First-principles data

| crystal | symmetry | system | method | remark | calculated band gap Eg [eV] | measured |
|---|---|---|---|---|---|---|
| InZnNO | Pca2₁, orthorhombic | (100) face, 5.9 Å film | HISS | - | 2.4 | - |
| Ga2TeS | P63mc | sheet, 1 layer | GW (G0W0 from r2SCAN) | - | 2.6 | - |
| CuCo₄Sc₅ | P4/mmm, tetragonal | (101) face, 12.0 Å film | DFT (LDA) | - | 0.0 | - |
| Ru₆LaBa₂Sb₆ | Fmmm, orthorhombic | - | DFT-PBEsol | doubtful: it relaxed to a cell whose proportions differ from the given one's by over 8% | 0.0 | - |
| Al₂W₁₂MoNb | C2/m, monoclinic | - | HISS | - | 0.0 | - |
| Bi₆AuPd | R3̄, rhombohedral | (112̄0) face, 3.5 Å film | r2SCAN+SOC | - | 0.0 | - |
| ordered Ba₅As₀.₅P₂.₅ | Amm2, orthorhombic | - | DFT-r2SCAN | - | 0.0 | - |
| NiIrY₂ | Fm3̄m, cubic | (110) face, 11.9 Å film | BLYP | - | 0.0 | - |
| ordered Ge₀.₅Si₀.₅O₂ | Cmmm, orthorhombic | - | HSEsol | - | 5.3 | - |
| ordered Sr₀.₅Ca₁.₅GeS₄ | C2, monoclinic | - | DFT-HSE06 | - | 3.3 | - |
| Sr4Ca3 | I4/mmm | (110) surface, 9.7 Å film | DFT-HSE06 | - | 0.0 | - |
| Pb₂CaTe₃ | Immm, orthorhombic | (010) face, 16.0 Å film | DFT-r2SCAN | - | 1.4 | - |
| ruthenium(IV) oxide | C2/m, monoclinic | - | TASK | - | 0.0 | RuO2 (P42/mnm): band gap 0 eV (a metal, no gap) |
| In₃PSb₂ | Cm, monoclinic | - | DFT-r2SCAN | - | 0.0 | - |
| Ni₄Pd₄Mn | I4/mmm, tetragonal | - | DFT-HSE06 | - | 0.0 | - |
| Cu₅Ni | P3̄m1, trigonal | (112̄0) face, 5.0 Å film | HSE12s | - | 0.0 | - |